DFT results

Q: What does r²SCAN give for Hf substituting for Ga in wurtzite GaN (space group P63mc) (1 in 18) (remark: doubtful)?
A: The k (193 nm) is 1.318.

Task: estimate the MACE-MPA-0 (machine-learned potential) result for the (100) surface plane of Mo1 Ni2 Si2 (space group P4/mbm) (6.7 Å thick).
Answer: surface formation energy 2.27 J/m^2

Task: estimate the GGA-PBEsol result for lanthanum substituting for titanium (La$_{\mathrm{Ti}}$) (7-fold site) in Se4 Ti5 (space group I4/m) (La doping level: 10%).
Answer: density of states N(E) averaged over approximately E$_{F}$ ± 0.4 eV 0.793 states/eV per atom

Q: What does LDA give for a neutral Sb-on-As antisite (site 2 of 3) in In6P2As3Sb (space group P1) (24-atom cell, from the pure elements) (remark: doubtful: it includes the strain energy of another functional's geometry)?
A: The formation energy is 0.28 eV.

Q: What does GFN1-xTB (tight binding) give for silicon substituting for tungsten (Si$_{\mathrm{W}}$) in 2H-WS$_{2}$ (space group P6$_{3}$/mmc) (1-in-8 replacement)?
A: The theoretical largest spacing between adjacent energy levels near the Fermi level is 1.316 eV and the theoretical gap between the highest occupied and lowest unoccupied levels is 0.094 eV.
Measurements on undoped WS2 (P63/mmc) find a band gap of 1.49 eV (scanning tunnelling spectroscopy).

Q: What does optB88-vdW give for Ag substituting for Ta (site 1 of 2) in 4Hc-TaSe2 (space group P63mc) (1 in 12) (remark: doubtful: it includes the strain energy of another functional's geometry)?
A: The substitutional energy is 3.43 eV.

Task: estimate the r²SCAN result for a neutral Pd vacancy (12-fold site) in Pd6Sn2Te (space group P-62m) (27-atom cell, from the pure elements).
Answer: formation energy 0.69 eV

Task: estimate the r²SCAN result for a (100) thin film of Au3 Pd8 (≈8-Å-thick layer, film plane {510} in the underlying cubic frame, outermost Pd exchanged for Ag).
Answer: density of states N(E) averaged over approximately E$_{F}$ ± 0.2 eV 1.091 states/eV per atom

Q: What does r²SCAN give for the neutral tin vacancy (V$_{\mathrm{Sn}}$) in N4 Sc2 Sn1 Zn1 (space group Pm) (supercell size: 32 atoms)?
A: The mean outward displacement of first-shell atoms from the defect site is 0.338 angstrom and the maximum host-atom displacement is 0.840 angstrom.

Task: estimate the LDA result for a nanosheet of Hf1 S1 Se1 (space group C2/m) (number of layers: 2).
Answer: CBM effective mass 0.35 m0

Q: What does r²SCAN give for the neutral zinc vacancy (V$_{\mathrm{Zn}}$) (site 3 of 5) in Ir1 Sr2 Zn7 (space group P$\bar{4}$m2) (supercell size: 30 atoms)?
A: The density of states N(E) averaged over approximately E$_{F}$ ± 0.4 eV is 0.469 states/eV per atom.

Q: What does HSE06+D3 give for Cl1 Cu1 Se1 Te1 (space group P2$_{1}$/c)?
A: The theoretical minimum direct band gap is 2.118 eV.

Task: estimate the optB88-vdW result for the neutral tantalum vacancy (V$_{\mathrm{Ta}}$) in 6H-Ba$_{3}$SrTa$_{2}$O$_{9}$ (30-atom cell, chemical potentials of the pure elements) (remark: doubtful: it includes the strain energy of another functional's geometry).
Answer: formation energy 17.20 eV

Task: estimate the r²SCAN result for Pt substituting for Cu in Sc2CuSi3 (space group Fmmm) (1 in 6).
Answer: substitutional energy -1.46 eV

Task: estimate the HSE result for the (11$\bar{2}$0) surface plane of O3 Si1 Zn1 (space group R3m) (7.8 Å thick).
Answer: theoretical minimum direct band gap 4.735 eV

Q: What does GGA-PBEsol give for the (10$\bar{1}$0) surface plane of Mn2 Nb1 (space group P6$_{3}$/mmc) (12.4 Å thick)?
A: The density of states N(E) averaged over approximately E$_{F}$ ± 0.2 eV is 1.494 states/eV per atom.

Q: What does MACE-MPA-0 (machine-learned potential) give for the (10$\bar{1}$0) surface plane of Ga2 Ge1 Rh2 (space group P$\bar{3}$m1) (14.3 Å thick)?
A: The surface formation energy is 1.33 J/m^2.

Task: estimate the r²SCAN result for a neutral Sc vacancy in BaScP (space group P4/nmm) (24-atom cell).
Answer: mean outward displacement of first-shell atoms from the defect site -0.080 angstrom and maximum host-atom displacement 0.333 angstrom

Q: What does r2SCAN+rVV10 give for HfTiMoNi (space group F-43m)?
A: The density of states N(E) averaged over approximately E$_{F}$ ± 0.4 eV is 0.570 states/eV per atom.

Q: What does DD-RSH-CAM give for copper substituting for germanium (Cu$_{\mathrm{Ge}}$) in Ge1 S2 (space group P4$_{2}$/nmc) (1-in-8 replacement)?
A: The theoretical gap between the highest occupied and lowest unoccupied levels is 0.000 eV.

Task: estimate the r²SCAN result for silicon substituting for sulfur (Si$_{\mathrm{S}}$) in Cu2 Hg1 S4 Sn1 (space group I$\bar{4}$2m) (Si doping level: 6.25%) (remark: doubtful: the k-mesh, or the interpolation on it, may be too coarse).
Answer: ⟨d⟩ from the doped site to its 4 NNs 2.411 angstrom

Q: What does r²SCAN give for CdHgZnS3 (space group P21)?
A: The theoretical band gap is 1.23 eV.

Task: estimate the GGA-PBEsol result for the (010) surface plane of Co2 Cu1 F8 Sr1 (space group Cmmm) (7.2 Å thick).
Answer: surface formation energy 0.28 J/m^2

Task: estimate the WC result for Zn4Se5O3 (space group P-43m).
Answer: density of states N(E) averaged over approximately E$_{F}$ ± 0.4 eV 0.967 states/eV per atom